Formula & Space group & System & Theory & Result & expt. \\
\hline
Ag2I4BrCl & Pm & - & DSH & calculated smallest valence-to-conduction band gap at the same k-point 3.034 eV & - \\
B-Ta2O5 & - & -3% uniaxial deformation along [100] & evGW@r2SCAN & calculated smallest valence-to-conduction band gap at the same k-point 5.713 eV & unstrained Ta2O5 (Amm2): band gap = 4.0 eV (powder, diffuse reflectance) \\
Ti2I5Br & Amm2 & biaxially strained by +2% in the (001) plane & HSE06+D3 & calculated smallest valence-to-conduction band gap at the same k-point 1.584 eV; energy relative to the unstrained structure 2.480 meV/atom; average of the two in-plane principal stresses (tension taken as positive) 0.674 GPa & - \\
Th4N2Sb2SO & C222 & cell parameters taken from Th4N2Bi2SO & hybrid DFT (HSE06) & calculated smallest valence-to-conduction band gap at the same k-point 0.815 eV & - \\